Calculated properties

BEEF-vdW gives monoclinic CSi6Sn in Cm a formation energy from the elements of 0.23 eV/atom.

DFT (LDA) gives PtTe2 in I4/mmm (remark: doubtful: it includes the strain energy of another functional's geometry) a formation energy from the elements of 0.25 eV/atom. Experimentally, PtTe2 (P-3m1) has a formation enthalpy of -14 kcal/mol (298 K).

BEEF-vdW gives monoclinic Se5Sn2 in C2/m a formation energy from the elements of -0.15 eV/atom.

DFT-PBEsol predicts that Fe2Co2PtNi in P4/mmm has a formation energy from the elements of 0.01 eV/atom.

hybrid DFT (HSE06) predicts that tetragonal RhTi4Zr in P4/mmm has a formation energy from the elements of -0.33 eV/atom.

DFT (r2SCAN) predicts that tetragonal PbSr4Te5 in I4/mmm has a formation energy from the elements of -1.73 eV/atom.

DFT (r2SCAN) gives rhombohedral Al2Ga2N3P in R3m a formation energy from the elements of -0.79 eV/atom.

hybrid DFT (HSE06) gives rhombohedral cesium tribromide in R-3m a formation energy from the elements of -1.07 eV/atom. In experiments on CsBr3 (Pnma), the formation enthalpy is -432.6 kJ/mol (298.15 K, National Bureau of Standards evaluation of measurements).

MACE-MPA-0 (machine-learned potential) gives tetragonal Nb3P2 in P4/mbm a formation energy from the elements of -0.87 eV/atom.

hybrid DFT (HSE06) gives trigonal Al2In2NSb3 in P3m1 a formation energy from the elements of 0.07 eV/atom.

mBEEF predicts that tetragonal AgBa2CCo in P4/mmm has a formation energy from the elements of 0.05 eV/atom.

hybrid DFT (HSE06) gives rhombohedral AgLiO6Ta2 in R3 a formation energy from the elements of -2.42 eV/atom.

PET-OMat-S (machine-learned potential) predicts that orthorhombic ordered Fe2As0.5P0.5 in Imma (remark: not the ground state) has a formation energy from the elements of -0.21 eV/atom.

DFT (r2SCAN) gives trigonal Ga2H2Sr in P-3m1 a formation energy from the elements of -0.52 eV/atom.

DFT-PBEsol predicts that orthorhombic H2IRbSe in Pmma has a formation energy from the elements of -0.65 eV/atom.

SevenNet-l3i5 (machine-learned potential) gives CaTl2Br4 in C2/m a formation energy from the elements of -1.46 eV/atom.

DFT (r2SCAN) predicts that tetragonal silver aluminum sulfide in P42/m has a formation energy from the elements of -0.83 eV/atom.

SCAN+rVV10 gives cubic Be4O3Te in P-43m a formation energy from the elements of -1.63 eV/atom.

hybrid DFT (HSE06) predicts that rhombohedral ordered Sn0.25Si0.75 in R3m has a formation energy from the elements of 0.14 eV/atom.

SCAN+rVV10 gives monoclinic Al6As4GaP3 in C2/m a formation energy from the elements of -0.26 eV/atom.

DFT-PBEsol gives In2BN2As in P3m1 a formation energy from the elements of 0.15 eV/atom.

BLYP gives rhombohedral sodium tantalate in R-3 (remark: doubtful: it includes the strain energy of another functional's geometry) a formation energy from the elements of -2.83 eV/atom. Experiment gives NaTaO3 (orthorhombic perovskite, Pnma) a formation enthalpy of -1378 kJ/mol (powder, 298 K, oxide melt solution calorimetry with thermochemical cycle).

DFT-PBEsol predicts that FrK4Br5 in Immm has a formation energy from the elements of -1.83 eV/atom.

PET-OMat-S (machine-learned potential) gives tetragonal Al2MgTe4 in I-4 a formation energy from the elements of -0.59 eV/atom.

PET-MAD-S 1.6 (machine-learned potential) gives monoclinic ordered Hf0.5Zr0.5MoSi in Cm a formation energy from the elements of -0.58 eV/atom.

RPA@r²SCAN gives tetragonal NiW2 in I4/mcm a formation energy from the elements of 0.14 eV/atom.

PET-OMat-S (machine-learned potential) predicts that CaCuBiTe3 in P21/m has a formation energy from the elements of -0.60 eV/atom.

SCAN predicts that tetragonal AsCaNaO4 in I-4 (remark: doubtful: it includes the strain energy of another functional's geometry) has a formation energy from the elements of -2.22 eV/atom.

DFT-PBEsol gives monoclinic ordered HgS0.25Te0.25Se0.5 in Cm a formation energy from the elements of -0.17 eV/atom.

vdW-DF3-opt1 predicts that orthorhombic CaPb4S5 in Immm (remark: doubtful: it includes the strain energy of another functional's geometry) has a formation energy from the elements of -1.00 eV/atom.

PET-MAD-S 1.6+D3(BJ) (machine-learned potential) gives rhombohedral BiCs2I6In in R-3 a formation energy from the elements of -1.29 eV/atom.

rVV10 predicts that trigonal CPSb2Zr4 in P-3m1 has a formation energy from the elements of -0.84 eV/atom.